Calculations on HfNb3C4 (R-3m) with r2SCAN yield an energy of formation of -0.8 eV/atom.
Calculations on VNi2Pt (P4/mmm) with r2SCAN yield a volume of 12 Å³/atom.
Calculations on Yb3Fe5O12 (Ia-3d) with r2SCAN yield a net moment of 0.1 μB/atom. Experimentally, it has a saturation moment per atom of 0.00345 μB (garnet, 0 K).
Calculations on Sc3SbSe2 (R-3m) with r2SCAN yield an energy of formation of -1.6 eV/atom.
With r2SCAN, we obtain for Cu8AlSi2(1 0 0) surface (Immm) a work function of 4.8 eV.
With derived from HSE06, and from the study of self-trapping (r2SCAN, with the carrier's self-interaction removed), with any spin-orbit correction, we obtain for PbTi3O7 (P2_1/m) a theoretical band gap, with any spin-orbit shift, less the depth of the self-trapped hole's level of 2.13 eV.
Calculations on EuGd2BeO5 (P2_1/c) with r2SCAN yield a shear modulus of 80 GPa and a Young's modulus of 203 GPa.
With HSE06, we obtain for PdAs2O6 (palladium(II) metaarsenate) (P-31m) a theoretical least direct gap of 3.53 eV.
With HSE06, we obtain for scheelite-type samarium orthoarsenate (remark: 4f levels left out) a theoretical band gap of 6.2 eV.
With r2SCAN+D4, we obtain for ZnMoTeO6 (P2_12_12) a static permittivity of 17.
Calculations on NiAl2O4 (nickel(II) aluminate) (Pnma) with r2SCAN+U yield a theoretical band gap of 3.3 eV. Measurements on NiAl2O4 (spinel, Fd-3m) find an optical gap of 3.34 eV (ceramic, 298 K, direct-transition plot, UV-Vis absorption).
With r2SCAN+rVV10, we obtain for LiSn3Te4 (I4/mmm) an energy of formation of -0.4 eV/atom.
Calculations on Os2B3(10-11) surface (P6_3/mmc) with r2SCAN yield a surface energy of 3.0 J/m2.
Calculations on Na3Mn(CO3)(PO4) (P21/m) with r2SCAN+U+rVV10 yield a volume of 12 Å³/atom. As measured, Na3Mn(CO3)(PO4) (P21/m) has a volume of 12.04 Å³/atom (diffraction).
Calculations on YRhGa (Pnma) with r2SCAN yield an energy of formation of -0.9 eV/atom.
Calculations on Al6C3N2 (R-3m) with r2SCANh yield a net moment of 0.0 μB/atom.